Crystal	Symmetry	System	Functional	Result	measured
VSeTe	-	sheet	PBE	lattice constant a 3.471 Å; lattice constant b 6.001 Å; mean distance to the nearest neighbour 2.574 Å; height between the outermost atoms 3.532 Å; shortest distance from V to its first shell of neighbours 2.503 Å; longest distance from V to its first shell of neighbours 2.718 Å	-
CeNiSn	P6₃/mmc, No. 194	-	PBEsol	lattice constant a 4.441 Å; lattice constant c 7.406 Å; density 8.335 g/cm³; mean distance to the nearest neighbour 2.764 Å; shortest distance from Sn to another atom 2.564 Å	-
Nb₃SnSe₂S₆	-	two-dimensional (2D) nanosheet	PBEsol	lattice constant a 7.102 Å; mean distance to the nearest neighbour 2.493 Å; height between the outermost atoms 3.276 Å; shortest distance from Nb to its first shell of neighbours 2.452 Å; longest distance from Nb to its first shell of neighbours 2.624 Å	-
CoPdCu	P3̄m1, No. 164	-0.75% biaxial strain in the (0001) plane	PBEsol	lattice constant a 2.591 Å; lattice constant c 12.61 Å; density 10.37 g/cm³; mean distance to the nearest neighbour 2.546 Å; shortest distance from Cu to its first shell of neighbours 2.500 Å; longest distance from Cu to its first shell of neighbours 2.640 Å	-
CuO	P42/mmc	-	PBE	lattice constant a 2.958 Å; lattice constant c 5.178 Å; density 5.829 g/cm³; mean distance to the nearest neighbour 1.966 Å; shortest distance from O to its first shell of neighbours 1.966 Å; longest distance from O to its first shell of neighbours 1.966 Å	CuO (C2/c): density = 6.45 g/cm³ (298 K)
MgZnO₂	P3m1, No. 156	+2% biaxial strain in the (0001) plane	PBEsol	lattice constant a 3.333 Å; lattice constant c 4.994 Å; density 4.207 g/cm³; mean distance to the nearest neighbour 1.987 Å; shortest distance from Mg to its first shell of neighbours 1.981 Å; longest distance from Mg to its first shell of neighbours 2.002 Å	-
YFe₃	R3̄m, No. 166	-	PBE	lattice constant a 5.089 Å; lattice constant c 24.26 Å; density 7.043 g/cm³; mean distance to the nearest neighbour 2.577 Å; shortest distance from Fe to its first shell of neighbours 2.446 Å; longest distance from Fe to its first shell of neighbours 2.552 Å	a = 5.133, c = 24.6 Å (PuNi3 type)
InSbTe3	Cm	at 0.5 GPa	PBEsol	lattice constant a 13.40 Å; lattice constant b 4.256 Å; lattice constant c 6.531 Å; density 5.873 g/cm³; mean distance to the nearest neighbour 2.793 Å; shortest distance from In to its first shell of neighbours 2.793 Å	-
NaLaTi₂O₆ (sodium lanthanum titanate)	Amm2, No. 38	+2.4% biaxial strain in the (010) plane	PBEsol	lattice constant a 7.980 Å; lattice constant b 5.361 Å; lattice constant c 5.577 Å; density 4.923 g/cm³; mean distance to the nearest neighbour 2.049 Å; shortest distance from Na to its first shell of neighbours 2.577 Å	-
Co₄GeSi₃	R3, No. 146	-0.5% biaxial strain in the (0001) plane	r2SCAN	lattice constant a 6.223 Å; lattice constant c 7.744 Å; density 7.532 g/cm³; mean distance to the nearest neighbour 2.306 Å; shortest distance from Co to its first shell of neighbours 2.292 Å; longest distance from Co to its first shell of neighbours 2.756 Å	-
Hf₅ZrN₆	P2/m, No. 10	+2% biaxial strain in the (001) plane	r2SCAN	lattice constant a 5.655 Å; lattice constant b 3.260 Å; lattice constant c 7.720 Å; density 12.46 g/cm³; mean distance to the nearest neighbour 2.260 Å; shortest distance from Zr to its first shell of neighbours 2.327 Å	-
monoclinic indium digermanate	-	-	PBEsol	lattice constant a 6.654 Å; lattice constant b 8.868 Å; lattice constant c 4.960 Å; density 5.649 g/cm³; mean distance to the nearest neighbour 1.823 Å; β of the conventional cell 102.1 °	a = 6.647, b = 8.773, c = 4.918 Å (300 K, X-ray diffraction, on the paper's own axes)
CdIn	Pmmn, No. 59	-3% biaxial strain in the (001) plane	PBEsol	lattice constant a 3.125 Å; lattice constant b 4.272 Å; lattice constant c 6.882 Å; density 8.214 g/cm³; mean distance to the nearest neighbour 3.095 Å; shortest distance from In to its first shell of neighbours 3.125 Å	-
NbWS₂Te₂	P6̄m2, No. 187	-2.4% biaxial strain in the (0001) plane	rev-vdW-DF2	lattice constant a 3.332 Å; lattice constant c 13.16 Å; density 7.824 g/cm³; mean distance to the nearest neighbour 2.601 Å; shortest distance from W to its first shell of neighbours 2.723 Å; longest distance from W to its first shell of neighbours 2.723 Å	-
zinc-blende aluminium antimonide	-	-	r2SCAN	lattice constant a 6.177 Å; density 4.191 g/cm³; mean distance to the nearest neighbour 2.675 Å	a = 6.135 Å (zinc blende), density = 4.26 g/cm³ (cubic, 298 K)
CoNi2GeSi2	Pm	-1.5% biaxial strain in the (001) plane	PBEsol	lattice constant a 4.657 Å; lattice constant b 3.155 Å; lattice constant c 9.464 Å; density 7.288 g/cm³; mean distance to the nearest neighbour 2.305 Å; shortest distance from Ge to its first shell of neighbours 2.306 Å	-
Ni₂GeSi	Pmn2₁, No. 31	+0.75% uniaxial strain along [001]	PBEsol	lattice constant a 3.369 Å; lattice constant b 5.244 Å; lattice constant c 5.656 Å; density 7.249 g/cm³; mean distance to the nearest neighbour 2.296 Å; shortest distance from Ni to its first shell of neighbours 2.257 Å	-
In₂GaAl₃P₂N₄	P1, No. 1	+1.2% biaxial strain in the (001) plane	PBE	lattice constant a 5.731 Å; lattice constant b 6.107 Å; lattice constant c 6.066 Å; density 4.478 g/cm³; mean distance to the nearest neighbour 2.058 Å; shortest distance from Ga to its first shell of neighbours 1.963 Å	-
HfMo₂N₃	P6̄m2, No. 187	+2.4% biaxial strain in the (0001) plane	r2SCAN	lattice constant a 3.003 Å; lattice constant c 16.84 Å; density 10.41 g/cm³; mean distance to the nearest neighbour 2.217 Å; shortest distance from N to its first shell of neighbours 2.205 Å; longest distance from N to its first shell of neighbours 2.267 Å	-
Hf₂TaNbC₄	C2/m, No. 12	-3% biaxial strain in the (001) plane	r2SCAN	lattice constant a 10.37 Å; lattice constant b 3.114 Å; lattice constant c 5.652 Å; density 12.55 g/cm³; mean distance to the nearest neighbour 2.207 Å; shortest distance from Ta to its first shell of neighbours 2.191 Å	-
Ga3Al5As8	P3m1	+1.2% biaxial strain in the (11-20) plane	r2SCAN	lattice constant a 4.031 Å; lattice constant c 26.66 Å; density 4.215 g/cm³; mean distance to the nearest neighbour 2.462 Å; shortest distance from As to its first shell of neighbours 2.460 Å; longest distance from As to its first shell of neighbours 2.489 Å	-
WMoS4	P-6m2	-3% biaxial strain in the (0001) plane	PBE+D3(BJ)	lattice constant a 3.056 Å; lattice constant c 12.23 Å; density 6.850 g/cm³; mean distance to the nearest neighbour 2.385 Å; shortest distance from W to its first shell of neighbours 2.390 Å; longest distance from W to its first shell of neighbours 2.390 Å	-
Ge₄SSeTe₂	C2/m, No. 12	-	LDA	lattice constant a 13.17 Å; lattice constant b 3.997 Å; lattice constant c 6.925 Å; density 6.077 g/cm³; mean distance to the nearest neighbour 2.762 Å; β of the conventional cell 100.1 °	-
Ti₄Co₇Ge₆	Im3̄m, No. 229	at 1.5 GPa	PBE	lattice constant a 7.636 Å; density 7.755 g/cm³; mean distance to the nearest neighbour 2.460 Å; shortest distance from Co to its first shell of neighbours 2.386 Å; longest distance from Co to its first shell of neighbours 2.387 Å; change in volume -0.842 %	-